cubic calcium fluoride, -0.5% biaxial strain in the (111) plane | r2SCAN meta-GGA | static dielectric constant: 7.2 [measured: unstrained CaF2 (Fm-3m): static permittivity 6.47]
SnSi5C6 (P3m1, trigonal), -3% uniaxial strain along [11-20] | SevenNet-l3i5 (machine-learned potential) | energy relative to the unstrained structure: 9.990 meV/atom | uniaxial tensile stress (negative in compression): -9.245 GPa
Pb3SSeTe (P3m1, trigonal) | r2SCAN meta-GGA | ΔH_f: -0.61 eV atom⁻¹
PbMgSSe (Pmm2) | MS2 | electron effective mass m*: 0.13 m0
S (sulfur) (P3_121, trigonal) | r2SCAN meta-GGA (remark: doubtful: it relaxed to a cell whose proportions differ from the given one's by over 8%) | orientationally averaged effective hole mass (harmonic average): 1.049 m0
W5Co (Cmmm), at 7.5 GPa | WC | net spin moment: 0.26 μB per atom
MgO (magnesium oxide) (P4/mmm, tetragonal) | DFT-LDA (remark: doubtful: it relaxed to a cell whose proportions differ from the given one's by over 8%) | mean atomic volume: 14.5 A^3/atom [measured: MgO (Fm-3m): volume 9.34 Å³/atom (296 K, diffraction)]
HfSSe (P3m1, trigonal), -1% uniaxial strain along [11-20] | PBE+D3(BJ) | lowest Γ-point phonon frequency excluding acoustic modes (imaginary reported as negative): 110.8 cm-1
Fe6CoPt (P4/mmm, tetragonal), +1% biaxial strain in the (001) plane | r2SCAN meta-GGA | density of states N(E) averaged over approximately E_F ± 0.2 eV: 0.399 states/eV per atom | spin polarization near E_F: -34.84 % | largest atomic spin magnetic moment: 2.949 μB
Ga4As3Bi (Pmm2, orthorhombic), at 4 GPa | CHGNet 0.3.0 (machine-learned potential) (remark: doubtful: it relaxed to a cell whose proportions differ from the given one's by over 8%) | mean atomic volume: 23.8 A^3/atom
ordered CdS0.6Se0.4 (R3m, rhombohedral) | DFT (PBE) | ΔH_f: -0.62 eV atom⁻¹
TiCrN2 (P4/mmm, tetragonal) | PET-OMat-S (machine-learned potential) | mean atomic volume: 9.2 A^3/atom
CdMnSSe (P3m1, trigonal), no spin | DFT (PBE) | a-axis lattice constant: 3.939 Å | lattice parameter c: 6.597 Å | mass per unit volume: 5.214 g/cc | nearest-neighbor distance averaged over all atoms: 2.326 Å
InAl5Sb6 (P31m, trigonal), +1.2% biaxial strain in the (10-10) plane | DFT (PBE) | orientationally averaged effective hole mass (harmonic average): 0.140 m0 | energy relative to the unstrained structure: 2.719 meV/atom | average in-plane normal stress (+ tensile, − compressive): 1.159 GPa
SrAl2TiO6 (Imm2, orthorhombic) | DFT (PBE) | largest Sr–ligand distance in the first coordination shell: 2.493 Å
KBiO2 (P4mm, tetragonal) | revPBE+D3(BJ) | mean atomic volume: 17.3 A^3/atom [measured: KBiO2 (C2/c): volume 18.92 Å³/atom (diffraction)]
ordered ZnSe0.5Te0.5 (P3m1, trigonal), +0.75% biaxial strain in the (11-20) plane | DFT (PBE) | a-axis lattice constant: 4.230 Å | lattice parameter c: 6.967 Å | mass per unit volume: 5.223 g/cc | nearest-neighbor distance averaged over all atoms: 2.544 Å | shortest Te nearest-neighbour distance: 2.632 Å | largest Te–ligand distance in the first coordination shell: 2.691 Å
TiVW2N2 (C222_1, orthorhombic), -2% biaxial strain in the (001) plane | DFT (PBE) | density of states N(E) averaged over approximately E_F ± 0.4 eV: 0.443 states/eV per atom | energy relative to the unstrained structure: 16.08 meV/atom | average in-plane normal stress (+ tensile, − compressive): -11.33 GPa
Cs2TiF6 (cesium hexafluorotitanate) (P-3m1, trigonal), +1.5% biaxial strain in the (0001) plane | DFT (PBEsol) | lattice strain Δd/d_0 of the (0001) planes: -1.347 %
cubic barium chloride, +0.5% uniaxial strain along [001] | DFT-LDA (remark: doubtful) | electron effective mass m*: 0.84 m0
rock-salt germanium monosulfide (Fm-3m, cubic) | DFT (PBEsol) | Hill-averaged shear modulus G_H: 53.91 GPa | modulus of elasticity (Hill average): 129.5 GPa | elastic constant C11: 199.7 GPa | elastic constant C12: 8.33 GPa | elastic constant C44: 35.98 GPa | ν_VRH: 0.201
Pb2SnHfO6 (P4mm, tetragonal) | DFT (PBE) (remark: doubtful: it includes the strain energy of another functional's geometry) | ΔE relative to P4/mmm: -24.73 meV/atom
Tb2Zn2MnO7 (P-42_1m, tetragonal) | r2SCAN meta-GGA (remark: 4f levels left out) | computed E_CBM − E_VBM over the mesh k-points only (may exceed the true E_g, taken as 0 if below 0.1 eV): 1.09 eV
NbGe2 (niobium digermanide) (I4/mmm, tetragonal), at 9 GPa | DFT-LDA | density of states N(E) averaged over approximately E_F ± 0.2 eV: 0.291 states/eV per atom | mean magnitude of the group velocity on the Fermi surface: 7.232 10⁵ m/s
AgCuIn (I4mm) | MACE-MPA-0 (machine-learned potential) | mean atomic volume: 17.4 A^3/atom
Pb2CGe (R3m, rhombohedral) | DFT (PBE) | bulk modulus: 47 GPa
FeSb2 (Pnnm), started as Pnnm | DFT (PBEsol) | ΔH_f: -0.10 eV atom⁻¹ [measured: formation enthalpy -15.1 kJ/mol (298 K)]
CaZn2P2 (P-3m1, trigonal) | DFT (PBEsol) | computed minimum vertical band gap: 1.019 eV
YIn2AlO6 (R3, rhombohedral), +1.6% uniaxial strain along [0001], other dimensions held | SCAN | electron effective mass m*: 0.32 m0
ordered Ge0.5Si0.5O2 (Cmmm, orthorhombic), at 4 GPa | GW (G₀W₀@PBE) | computed minimum vertical band gap: 5.320 eV
InB3P2Sb2 (R3m, rhombohedral) | HSEsol (remark: doubtful: the step to a band edge, which was taken from another method's bands, may not hold here) | computed band gap: 0.65 eV
Hf2TaNbC4 (C2/m), -1.5% biaxial strain in the (001) plane | r2SCAN meta-GGA | a-axis lattice constant: 10.53 Å | lattice constant b: 3.162 Å | lattice parameter c: 5.606 Å | mass per unit volume: 12.27 g/cc | nearest-neighbor distance averaged over all atoms: 2.233 Å | shortest Ta nearest-neighbour distance: 2.217 Å